According to LAK, thallium lead iodide in Cmcm has a computed E<sub>gap</sub> of 2.63 eV. As measured, it has a band gap of 2.25 eV (single crystal).
At the DFT-r2SCAN level, V<sub>3</sub>W<sub>5</sub> intermetallic in Im-3m (+1.2% [111] uniaxial strain) shows a computed E<sub>gap</sub> of 0.00 eV.
At the r²SCAN+rVV10 level, CsCl-type cobalt monosilicide in Pm-3m ((001)-plane biaxial strain: -4.5%, cell clamped out of plane) shows a DOS within ~0.2 eV of E<sub>F</sub> of 0.425 states/eV per atom, a mean Fermi speed of 3.534 10⁵ m/s, a degree of spin polarisation around E<sub>F</sub> of -48.49 %, a maximum site-projected spin moment of 0.675 μ_B, a strain energy per atom of 67.62 meV per atom and an average in-plane normal stress (+ tensile, − compressive) of -23.77 GPa.
According to r²SCAN+SOC, ordered CaAl<sub>1.5</sub>Ga<sub>2.5</sub> in Pm has a heat of formation of -0.38 eV atom⁻¹.
According to DFT-PBEsol, AlSb in Cmcm (remark: without LO-TO splitting) has a maximum zone-center phonon frequency (no LO-TO splitting) of 254 cm^-1. Experimentally, AlSb (F-43m) has a highest zone-centre phonon of 319 cm⁻¹ (infrared reststrahlen reflectivity).
At the DFT-PBEsol level, the molybdenum iron boride MoFe<sub>3</sub>B<sub>4</sub> in P-1 shows a cell volume per atom of 8.5 Å³/atom.
According to DFT-HSE06, Al1 K1 O4 Si1 in I-4 has a computed E<sub>gap</sub> of 6.40 eV.
According to PET-OMat-S (machine-learned potential), ScRh2CuB in P4/mmm (remark: without LO-TO splitting) has a maximum zone-center phonon frequency (no LO-TO splitting) of 601 cm^-1.
According to PBEsol+DMFT, the vanadium molybdenum oxide V<sub>2</sub>MoO<sub>6</sub> in P-31m (+3.6% biaxial strain parallel to (0001)) has a highest long-lived on-site d-electron moment in the paramagnetic (PM) phase of 1.832 μ_B and a max. d-shell μ<sub>inst</sub> of 2.134 μ_B.
At the DFT (LDA) level, PtPd<sub>2</sub>Au intermetallic in P4/mmm shows a heat of formation of -0.05 eV atom⁻¹.
According to PET-OMat-S (machine-learned potential), As1 Cd1 Ga1 Se1 in R3m (in the unit cell of CdGaSbSe) has a single-crystal elastic constant C44 of 21.34 GPa, a Poisson's ratio ν<sub>H</sub> in the Hill approximation of 0.173, a speed of sound (longitudinal, polycrystalline) of 3.504 km/s, a transverse sound velocity v<sub>t</sub> of the polycrystalline aggregate of 2.204 km/s and a Debye characteristic temperature from elastic data of 232.4 K.
At the PBEsol+SOC level, MnPd6In in P4/mmm shows a magnetic moment of 0.51 μB/atom.